First-principles data

## Na4Cr4PAs3 [Pmm2], +2.4% uniaxial strain along [001]
DFT (PBEsol) results
D(E) averaged from about 0.4 eV below to about 0.4 eV above E<sub>F</sub>: 0.562 states/eV per atom
spin polarization near the Fermi level: -9.16 %
maximum local spin moment: 2.030 μB
E(ε) − E(0): 1.868 meV/atom
uniaxial stress σ (positive in tension): 1.097 GPa

## ordered InSe<sub>0.5</sub>S<sub>0.5</sub> [Pm], Pm order with 56% unlike pairs
PET-MAD-S 1.6+D3(BJ) (machine-learned potential) results
average volume per atom: 27.8 Å3/atom

## SrMg<sub>2</sub>Bi<sub>2</sub> [P-3m1], on the lattice of CaMg2Bi2
DFT (PBEsol) results
direction-averaged hole mass m<sub>h</sub> (harmonic mean): 0.105 mₑ

## zinc-blende cadmium(II) oxide
revPBE results
theoretical energy gap: 0.00 eV
experiment: CdO (Fm-3m): band gap 0.84 eV (100 K, thermoreflectance)

## alpha-Ti [P63/mmc], -0.5% biaxial strain in the (0001) plane
GFN1-xTB (tight binding) results
lowest zone-center optical phonon frequency (negative if imaginary): 151.2 cm^-1

## dhcp aluminium [P6<sub>3</sub>/mmc], started as P63/mmc
PET-MAD-S 1.6 (machine-learned potential) results
elastic tensor component C<sub>44</sub>: 25.32 GPa
ν<sub>H</sub>: 0.336
longitudinal wave velocity of the polycrystalline aggregate: 6.769 km/s
polycrystalline transverse sound velocity: 3.365 km/s
Debye temperature (elastic): 446.3 K
experiment: Al (Fm-3m): longitudinal speed of sound 6300 m/s (typical value), transverse speed of sound 3.13 km/s; Al (fcc, Fm-3m): Debye temperature 420 K (approximate); Al (phase not stated): Poisson's ratio 0.35 (298 K, approximate, includes dilute alloys)

## ZrTaCl<sub>6</sub> [Fm-3m]
DFT (PBEsol) results
average volume per atom: 28.9 Å3/atom

## C54 TiSi2 [Fddd]
DFT-LDA results
average volume per atom: 13.5 Å3/atom
experiment: volume 14.14 Å³/atom (diffraction)

## GeInSbTe<sub>4</sub>, nanosheet
DFT (PBE) results
mean nearest-neighbor separation: 2.955 Å
vertical distance between the top and bottom atoms: 10.87 Å
unit-cell edge length a: 4.276 Å
average In-site bond length (6 nearest neighbors): 3.037 Å

## cubic scandium trifluoride
PET-OMAD-S (machine-learned potential) results
average volume per atom: 16.3 Å3/atom
experiment: volume 16.15 Å³/atom (300 K, diffraction)

## In<sub>2</sub>Ga<sub>2</sub>SSe<sub>3</sub> [P3m1]
PBE+D4 results
effective mass of electrons: 0.10 mₑ

## TiGeSi [Fdd2], +1.5% uniaxial strain along [010], other dimensions held
DFT (PBE) results
theoretical energy gap: 0.00 eV

## YHfC4 [Pmmm]
PET-OMat-S (machine-learned potential) results
average volume per atom: 10.5 Å3/atom

## ScNbGa2 [Pmm2]
PET-OMAD-S (machine-learned potential) results
remark: without LO-TO splitting
maximum zone-center phonon frequency (no LO-TO splitting): 270 cm^-1

## ordered PbS<sub>0.875</sub>Se<sub>0.125</sub> [P2/m], +1.5% biaxial strain in the (001) plane
LAK results
theoretical energy gap: 0.90 eV

## Pb2SSe [P4/mmm], at 3 GPa
DFT (PBE) results
theoretical energy gap: 0.16 eV
experiment: PbS0.5Se0.5 (alloy, Fm-3m) at ambient pressure: band gap 0.33 eV (300 K)

## RbZn<sub>2</sub>AsS [I-4m2]
r2SCAN0 results
theoretical lowest direct band-gap energy E<sub>dir</sub>: 1.765 eV

## IrCoNiAl3 [P3m1]
DFT-LDA results
average volume per atom: 12.0 Å3/atom

## ordered Zr<sub>0.5</sub>Hf<sub>0.5</sub>O<sub>2</sub> [P-4m2]
r2SCAN meta-GGA results
remark: doubtful: it includes the strain energy of another functional's geometry
formation energy: -3.82 eV/atom

## YCd<sub>2</sub> [P6/mmm], +4.5% biaxial strain in the (11-20) plane
DFT (PBE) results
D(E) averaged from about 0.2 eV below to about 0.2 eV above E<sub>F</sub>: 0.805 states/eV per atom
⟨v<sub>F</sub>⟩: 4.885 10⁵ m/s
E(ε) − E(0): 29.72 meV/atom
average in-plane stress (tensile positive): 3.987 GPa

## fluorite CdF2 [Fm-3m], -3.6% biaxial strain in the (001) plane
WC results
remark: doubtful: it includes the strain energy of another functional's geometry
E(ε) − E(0): 21.39 meV/atom

## ordered CsBr<sub>0.5</sub>I<sub>0.5</sub> [P4/mmm], -0.5% biaxial strain in the (001) plane
DFT (PBE) results
average volume per atom: 46.0 Å3/atom

## Ba3Ti2SnO9 [Cmmm], -3% biaxial strain in the (001) plane, other dimensions held
r2SCAN meta-GGA results
theoretical lowest direct band-gap energy E<sub>dir</sub>: 2.797 eV

## SrSnBi<sub>2</sub> [I4/mmm]
DFT (PBEsol) results
unit-cell edge length a: 4.832 Å
c: 20.70 Å
volumetric mass density: 8.579 g/cm3
mean nearest-neighbor separation: 3.419 Å
shortest center-to-vertex distance in the Bi coordination polyhedron: 3.417 Å
maximum distance from Bi to its first-shell neighbors: 3.620 Å

## WC-type tantalum monocarbide
r2SCAN meta-GGA results
average volume per atom: 11.5 Å3/atom
experiment: TaC (Fm-3m): volume 11.04 Å³/atom (diffraction)

## NiSi [Pmmn], +2.4% biaxial strain in the (001) plane
PW91 results
average volume per atom: 12.1 Å3/atom
experiment: unstrained NiSi (Pnma): volume 12.10 Å³/atom (diffraction)

## NbRuCN [P3m1]
DFT (PBE) results
formation energy: -0.12 eV/atom

## C15 CaAl<sub>2</sub>, at 1.5 GPa
PET-MAD-S 1.6 (machine-learned potential) results
average volume per atom: 20.8 Å3/atom
experiment: CaAl2 (Fd-3m) at ambient pressure: volume 21.49 Å³/atom (diffraction)

## TaNb<sub>2</sub>W<sub>3</sub> [C2/m]
DFT (PBEsol) results
theoretical energy gap: 0.00 eV

## In<sub>2</sub>Pb [Fm-3m]
DFT (PBEsol) results
remark: doubtful
D(E) averaged from about 0.2 eV below to about 0.2 eV above E<sub>F</sub>: 0.276 states/eV per atom

## Mn2HgS3 [Imm2], no spin
r2SCAN meta-GGA results
D(E) averaged from about 0.4 eV below to about 0.4 eV above E<sub>F</sub>: 0.804 states/eV per atom

## aluminium telluride [R3]
DFT (PBEsol) results
lowest zone-center optical phonon frequency (negative if imaginary): 33.75 cm^-1